Benchmark for Rh2Al9 (P21/c)

Volume. Calculations give 16.27 Å³/atom with SevenNet-0 (machine-learned potential), 15.92 Å³/atom with PBEsol and 15.95 Å³/atom with r2SCAN. In the lab it is 16.11 Å³/atom (diffraction).